HSE06@PBE predicts that the (10-10) surface plane of Al5GaN6 (P31m, No. 157) (film thickness 4.7 Å) has a valence band maximum below the vacuum level of 6.28 eV. SevenNet-0 (machine-learned potential) gives the (001) surface plane of FeS4Ti2 (C2/m, No. 12) (film thickness 15.2 Å) a γ_surf of 1.31 J m-2. DFT (LDA) predicts that Pb substituting for In (site 2 of 3) in Sc2In3AlN6 (Pm) (1 in 6) has a theoretical width of the largest electronic gap close to EF of 0.542 eV and a theoretical energy gap between occupied and unoccupied states of 0.000 eV. PET-OMat-S (machine-learned potential) predicts that the (110) surface plane of rock salt nickel monohydride (film thickness 3.9 Å) has a γ_surf of 1.61 J m-2. DFT (PBEsol) predicts that the neutral C vacancy (V_C) (next to 6 Ti) in AlCNbTi (P-3m1, No. 164) (vs. pure elements, 32 atoms/cell) has a formation energy E_f of 3.12 eV. PBE+D3(BJ) gives indium sesquitelluride (R-3m, No. 166) a mean atomic volume of 29.7 A^3/atom. In experiments on In2Te3 (F-43m), the volume is 35.18 Å³/atom (diffraction). DFT (PBEsol) gives N on the O site (N_O) (next to 1 Nb) in B-diniobium pentoxide (C2/c, No. 15) (1 in every 20 substituted) a net magnetic moment of the simulation cell (spin only) of 1 μ_B and a largest atomic spin magnetic moment of 0.477 μ_B. DFT (PBEsol) gives neutral antisite Se on the S sublattice (Se_S) (site 3 of 4) in a sheet of S4Se2Sn3 (27-atom supercell) (remark: doubtful) an E_vac − E_CBM of 5.12 eV.